Zn2AlSbN4 (I-4) | r²SCANh | theoretical minimum direct energy gap 2.29 eV | mass density 5.76 g/cm³ | energy relative to the most stable decomposition products 30 meV/atom
Cs2ZnMn2S4 (P4_2/nnm) | HSE06 hybrid DFT | theoretical minimum direct energy gap 3.69 eV
BaHgO2 (P6_3/mmc) | HSEsol | theoretical minimum direct energy gap 4.13 eV | mass density 6.88 g/cm³
Be3H4F2 (P1) | r2SCAN meta-GGA | theoretical minimum direct energy gap 5.83 eV
Cs2CdO2 (I4/mmm) | HSE06 hybrid DFT | theoretical minimum direct energy gap 3.11 eV
Li5BiO5 (C2/m) | r²SCANh | theoretical minimum direct energy gap 3.49 eV | mass density 4.70 g/cm³ | energy relative to the most stable decomposition products -2 meV/atom
LiTlO (R-3m) | HSE06 hybrid DFT | theoretical minimum direct energy gap 2.12 eV
Sn2SI2 (C2/m) | HSEsol | theoretical minimum direct energy gap 1.98 eV | theoretical SOC-corrected band gap 1.78 eV | mass density 4.93 g/cm³ | energy relative to the most stable decomposition products -1 meV/atom [experiment: Sn2SI2 (α, monoclinic): density 5.21 g/cm³]
NaGe2VO6 (C2/c) | r²SCAN+U | theoretical minimum direct energy gap 1.75 eV
LiBiF6 (R-3) | r²SCAN+rVV10 | theoretical minimum direct energy gap 3.73 eV
CsLa2GaO5 (I4/mcm) | HSE06 hybrid DFT | theoretical minimum direct energy gap 4.69 eV | mass density 6.53 g/cm³ | energy relative to the most stable decomposition products 124 meV/atom
CsLaPo2 (R3m) | HSEsol | theoretical minimum direct energy gap 2.49 eV | mass density 6.41 g/cm³ | energy relative to the most stable decomposition products 14 meV/atom
CsInCl3 (Fm-3m) | HSE06 hybrid DFT | theoretical minimum direct energy gap 2.86 eV [experiment: CsInCl3 (charge-ordered distorted double perovskite, I4/m): optical gap 3.0 eV (300 K, optical absorbance)]
WNCl2 (Imm2) | r²SCAN+U+rVV10 | theoretical minimum direct energy gap 2.52 eV
KAuTe2 (P4/mbm) | HSE06 hybrid DFT | theoretical minimum direct energy gap 1.52 eV
LiCaBi (F-43m) | HSE06 hybrid DFT | theoretical minimum direct energy gap 1.94 eV
calcite-type AlBO3 (R-3c) | HSE06 hybrid DFT | theoretical minimum direct energy gap 8.09 eV | mass density 3.61 g/cm³
Na2WO4 (Fd-3m) | HSE06 hybrid DFT | theoretical minimum direct energy gap 6.76 eV
Cs2P2S6 (Immm) | HSE06 hybrid DFT | theoretical minimum direct energy gap 2.93 eV
BaLaH5 (I4_1md) | HSE06 hybrid DFT | theoretical minimum direct energy gap 2.53 eV
In2S3 (R-3c) | HSE06 hybrid DFT | theoretical minimum direct energy gap 1.62 eV [experiment: In2S3 (β, tetragonal, spinel type, I41/amd): smallest direct gap 2.03 eV]
Ca3Ga2P4 (C2/c) | r2SCAN meta-GGA | theoretical minimum direct energy gap 1.42 eV
CaMgTe2 (P4/nmm) | HSE06 hybrid DFT | theoretical minimum direct energy gap 1.41 eV
ordered Cs0.5Li1.5Te (P-3m1) | HSE06 hybrid DFT | theoretical minimum direct energy gap 3.27 eV